Calculated properties

With PBEsol, we obtain for lanthanum chromate(V) (LaCrO4) in #88 a density of 5.397 g/cm³, a mean distance to the nearest neighbour of 1.832 Å, a lattice constant a of 5.142 Å, a lattice constant c of 11.86 Å and a mean distance from Cr to its 4 nearest neighbours of 1.701 Å.
With r²SCAN, we obtain for Cr4NbHf in #216 (+3% isotropic strain within the (110) plane) a density of 9.093 g/cm³, a mean distance to the nearest neighbour of 2.582 Å, a shortest distance from Hf to its first shell of neighbours of 2.858 Å, a longest distance from Hf to its first shell of neighbours of 3.101 Å and a strain normal to the (110) plane of -2.952 %.
In the lab, PtTe2 (layered 1T, P-3m1) shows a band gap of 0.5 eV (monolayer, scanning tunneling spectroscopy). With HSE12, we obtain for platinum ditelluride (PtTe2) in #227 a calculated smallest direct gap of 1.127 eV.
Calculations on rock salt strontium oxide (-1.6% isotropic strain within the (001) plane) with r²SCAN yield an energy relative to the unstrained cell of 6.041 meV/atom and a mean in-plane stress, positive in tension of -3.673 GPa.
Calculations on WMgSe4 in #13 with LAK (remark: doubtful: it includes the strain energy of another functional's geometry) yield a formation energy of -0.45 eV per atom.
With BEEF-vdW, we obtain for Y3AsS2 in #164 a calculated band gap of 0.00 eV.
With HSE06, we obtain for Li2PbGeCl6 in R3 a volume of 25.7 Å³ per atom.
Calculations on BiYO3 in #161 with r²SCAN yield a volume of 15.9 Å³ per atom.
With PBEsol, we obtain for Al3As2Sb in #156 a formation energy of -0.29 eV per atom.
Calculations on Ag5Ti in #123 with EAM (force field) yield an elastic constant C44 of 45.93 GPa, a Poisson's ratio (Hill average) of 0.368, a longitudinal speed of sound in a polycrystal of 3.913 km/s, a transverse speed of sound in a polycrystal of 1.786 km/s and an elastic Debye temperature of 231.8 K.
When LiO (P63/mmc) at ambient pressure is measured, the highest zone-centre phonon is 790 cm⁻¹ (powder, Raman). With PBEsol, we obtain for LiO in P-62m (at 3 GPa) (remark: without LO-TO splitting) a highest zone-center phonon of 917 cm⁻¹.
Calculations on HgPb3Se4 in #123 with PBEsol (remark: without LO-TO splitting) yield a highest zone-center phonon of 153 cm⁻¹.
Calculations on V2TiCN2 in #8 with r²SCAN yield a formation energy of -1.03 eV per atom.
With HSE06, we obtain for ordered In0.5Ga0.5P0.5As0.5 in #6 a calculated band gap of 1.12 eV.
Calculations on Cu2Hf in #191 (+1.5% isotropic strain within the (0001) plane) with r²SCAN yield a density of states within about 0.2 eV of the Fermi level of 0.467 states/eV per atom, a mean Fermi velocity of 4.624 10⁵ m/s and a mean in-plane stress, positive in tension of 3.701 GPa.
Calculations on ZrKCs2OH5 in #107 with r²SCAN yield a lowest optical phonon at the zone centre (negative if imaginary) of 57.66 cm⁻¹.